Calculated properties

Within r2SCAN meta-GGA, NiGa2 [P4/mmm] is found to have a theoretical density of 7.348 g/cm³, a mean nearest-neighbor separation of 2.445 Å, an a of 4.098 Å, a lattice constant c of 2.666 Å and a mean bond length between the Ni site and its 10 nearest neighbours of 2.489 Å.
Within r2SCAN meta-GGA, Ni5Si3 [Cmmm] is found to have a theoretical density of 7.345 g/cm³, a mean nearest-neighbor separation of 2.344 Å, an a of 6.333 Å, a unit cell dimension b of 7.341 Å, a lattice constant c of 3.673 Å and an average Ni-site bond length (first coordination sphere) of 2.497 Å.
BeZn3Se4 [P-43m] (-3% uniaxial strain along [001]) was studied in HSE06 hybrid DFT, where its theoretical density equals 5.074 g/cm³, its mean nearest-neighbor separation equals 2.334 Å, its minimum first-shell coordination distance d_min of Se equals 2.263 Å, its longest center-to-vertex distance in the Se coordination polyhedron equals 2.456 Å and its average Poisson strain equals 1.080 %.
Within DFT (PBEsol), Cr2Ga [I4/mcm] is found to have a theoretical density of 7.563 g/cm³, a mean nearest-neighbor separation of 2.152 Å, an a of 5.654 Å, a lattice constant c of 4.772 Å and a mean bond length between the Ga site and its 10 nearest neighbours of 2.498 Å.
Within DFT (PBEsol), InAl3AsSb3 [Pmm2] is found to have a theoretical density of 4.581 g/cm³, a mean nearest-neighbor separation of 2.626 Å, an a of 4.337 Å, a unit cell dimension b of 4.338 Å, a lattice constant c of 12.25 Å and a mean bond length between the As site and its 4 nearest neighbours of 2.536 Å.
Within DFT (PBEsol), Sr2CoAsO6 [I4/m] (remark: not the ground state) is found to have a theoretical density of 5.991 g/cm³, a mean nearest-neighbor separation of 2.013 Å, an a of 5.406 Å, a lattice constant c of 7.685 Å and a mean bond length between the As site and its 6 nearest neighbours of 1.846 Å.
wurtzite ZnTe [P63mc] was studied in DFT (PBEsol), where its theoretical density equals 5.776 g/cm³, its mean nearest-neighbor separation equals 2.620 Å, its a equals 4.269 Å, its lattice constant c equals 7.029 Å and its minimum Zn–neighbor distance d_min equals 2.620 Å. As measured, it has a = 4.31, c = 7.09 Å (hexagonal high-temperature form, high-temperature form, above 430 C). As measured, ZnTe (zinc blende, F-43m) has a density of 5.54 g/cm³.
Co4Pd5PtNi2 [P1] (ordered P1 structure with 35% unlike-atom pairs) was studied in r2SCAN meta-GGA, where its theoretical density equals 11.34 g/cm³, its mean nearest-neighbor separation equals 2.523 Å, its a equals 5.343 Å, its unit cell dimension b equals 5.348 Å and its lattice constant c equals 6.873 Å.
zinc blende cadmium(II) selenide (under biaxial strain of +2.4% in the (110) plane) was studied in HSE06 hybrid DFT, where its theoretical density equals 5.332 g/cm³, its mean nearest-neighbor separation equals 2.677 Å, its minimum first-shell coordination distance d_min of Se equals 2.677 Å, its longest center-to-vertex distance in the Se coordination polyhedron equals 2.696 Å and its out-of-plane strain ε_⊥ for the (110) orientation equals -2.154 %. As measured, unstrained CdSe (zinc blende, F-43m) has a density of 5.66 g/cm³.
GeTi3O8 [P2/m] was studied in DFT (PBEsol), where its theoretical density equals 4.699 g/cm³, its mean nearest-neighbor separation equals 1.921 Å, its a equals 4.561 Å, its unit cell dimension b equals 2.922 Å, its lattice constant c equals 9.129 Å and its conventional-cell β equals 90.22 °.
Within r2SCAN meta-GGA, Lu6Zn4CdSi [Cmmm] is found to have a theoretical density of 9.546 g/cm³, a mean nearest-neighbor separation of 2.936 Å, an a of 4.893 Å, a unit cell dimension b of 14.80 Å, a lattice constant c of 6.975 Å and a mean bond length between the Lu site and its 14 nearest neighbours of 3.213 Å.
Within r2SCAN meta-GGA, Ba2P2O7 (dibarium pyrophosphate) [C2/m] is found to have a theoretical density of 4.075 g/cm³, a mean nearest-neighbor separation of 1.734 Å, an a of 7.475 Å, a unit cell dimension b of 10.08 Å, a lattice constant c of 4.902 Å and a conventional-cell β of 98.26 °. Experiment gives Ba2P2O7 (orthorhombic, Pnma) a density of 3.9 g/cm³ (293 K).
CaTlInPbCl6 [R3] was studied in HSE06 hybrid DFT, where its theoretical density equals 3.951 g/cm³, its mean nearest-neighbor separation equals 2.864 Å, its a equals 7.673 Å, its lattice constant c equals 19.27 Å and its mean bond length between the Cl site and its 4 nearest neighbours equals 3.044 Å.
Zr4WN4 [I4/m] was studied in r2SCAN meta-GGA, where its theoretical density equals 8.803 g/cm³, its mean nearest-neighbor separation equals 2.220 Å, its a equals 7.049 Å, its lattice constant c equals 4.592 Å and its mean bond length between the W site and its 4 nearest neighbours equals 2.202 Å.
RhCo3Ni2Pt6 [I4/mmm] was studied in DFT (PBEsol), where its theoretical density equals 16.50 g/cm³, its mean nearest-neighbor separation equals 2.621 Å, its a equals 3.777 Å, its lattice constant c equals 22.12 Å and its average Pt-site bond length (first coordination sphere) equals 2.764 Å.
LiNa2F4 [Fd-3m] was studied in r2SCAN meta-GGA, where its theoretical density equals 2.443 g/cm³, its mean nearest-neighbor separation equals 1.989 Å, its a equals 8.884 Å and its mean bond length between the Na site and its 6 nearest neighbours equals 2.241 Å.
Within r2SCAN meta-GGA, WMo2NbO8 [P2/m] is found to have a theoretical density of 7.361 g/cm³, a mean nearest-neighbor separation of 1.977 Å, an a of 4.944 Å, a unit cell dimension b of 2.753 Å, a lattice constant c of 9.889 Å and a conventional-cell β of 90.03 °.
In2Al3As4Sb [Imm2] was studied in r2SCAN meta-GGA, where its theoretical density equals 4.642 g/cm³, its mean nearest-neighbor separation equals 2.531 Å, its a equals 4.190 Å, its unit cell dimension b equals 4.208 Å, its lattice constant c equals 29.70 Å and its mean bond length between the In site and its 4 nearest neighbours equals 2.666 Å.
CGeSi [P-3m1] was studied in r2SCAN meta-GGA, where its theoretical density equals 3.842 g/cm³, its mean nearest-neighbor separation equals 2.066 Å, its a equals 3.609 Å, its lattice constant c equals 8.640 Å and its mean bond length between the C site and its 4 nearest neighbours equals 2.087 Å.
Within r2SCAN meta-GGA, Ru3Ge [P63/mmc] is found to have a theoretical density of 11.35 g/cm³, a mean nearest-neighbor separation of 2.634 Å, an a of 5.460 Å, a lattice constant c of 4.258 Å and a mean bond length between the Ru site and its 12 nearest neighbours of 2.692 Å.
Cu2ZnSnSe2Te2 [P1] (ordered P1 structure with 50% unlike-atom pairs) was studied in DFT (PBEsol), where its theoretical density equals 5.934 g/cm³, its mean nearest-neighbor separation equals 2.459 Å, its a equals 7.179 Å, its unit cell dimension b equals 7.184 Å and its lattice constant c equals 8.333 Å.
TaPt3 [Pmmn] was studied in DFT (PBEsol), where its theoretical density equals 20.70 g/cm³, its mean nearest-neighbor separation equals 2.765 Å, its a equals 4.556 Å, its unit cell dimension b equals 5.541 Å, its lattice constant c equals 4.871 Å and its mean bond length between the Pt site and its 12 nearest neighbours equals 2.792 Å. Experiment gives it a = 4.56, b = 5.538, c = 4.874 Å (diffraction, on the paper's own axes).
Within r2SCAN meta-GGA, Ti6MoCu [Cmmm] is found to have a theoretical density of 5.754 g/cm³ and a mean nearest-neighbor separation of 2.701 Å.
HgF [I4/mmm] was studied in HSE06+D3, where its theoretical density equals 9.485 g/cm³. Measurements on it find a density of 8.73 g/cm³ (given as specific gravity).